DFT results

Calculations on the silver aluminum selenide (101) surface [P42/m] (17.2 Å thick layer) with HSE06 yield a computed E_g^dir of 3.555 eV. In the lab, bulk AgAlSe2 (I-42d) shows a band gap of 2.55 eV.

Calculations on a neutral Ni-on-Co antisite in Co2Pt6Ni [Fmmm] (27-atom cell) with PBEsol yield a density of states within about 0.4 eV of the Fermi energy of 1.172 states/eV per atom, a DOS spin polarization near E_F of -40.29 %, a net μ_spin per cell of 19.95 Bohr magnetons and a largest atomic spin magnetic moment of 2.073 Bohr magnetons.

Calculations on the TiPt2CuAl2 (110) surface [P2/m] (3.8 Å thick layer) with r²SCAN yield an E_surf of 1.25 J/m2.

With PBEsol+DMFT, we obtain for Be6Mn8Si6O24SeS [P23] (remark: not the ground state) a maximum dynamically screened moment of a d shell in the paramagnetic state of 4.864 Bohr magnetons and a largest instantaneous d-shell magnetic moment of 4.878 Bohr magnetons.

With HSE06, we obtain for a (110) film of MgNi2Ga (≈8-Å-thick layer) a vacuum work function of 4.24 eV.

Calculations on the AuGa (110) surface [Pnma] (4.7 Å thick layer) with PET-MAD-S 1.6 (machine-learned potential) yield an E_surf of 0.80 J/m2.

With HSE06, we obtain for silver indium selenide [Fdd2] a computed band-gap energy of 0.98 eV. Measurements on AgInSe2 (chalcopyrite, I-42d) find a band gap of 1.23 eV (200 K, optical absorption).

Calculations on C substituting for P (site 2 of 2) in La4P3Sb [Pmmm] (1 in 12) with PBEsol yield a density of states within about 0.4 eV of the Fermi energy of 0.417 states/eV per atom.